Simulation summary

Q: What does r2SCAN meta-GGA give for YSn3 (Cmcm)?
A: The volume is 27 Å³ per atom.

Q: What does r2SCAN meta-GGA give for Sc4HfCN4 (R-3m)?
A: The volume is 12 Å³ per atom.

Measurements on NaGeTaO5 (C2/c) find a volume of 12.88 Å³/atom (295 K, diffraction).
Q: What does r2SCAN meta-GGA give for NaGeTaO5 (C2/c)?
A: The volume is 13 Å³ per atom.

Task: estimate the r2SCAN+rVV10 result for PtAu2 (P-3m1).
Answer: volume 16 Å³ per atom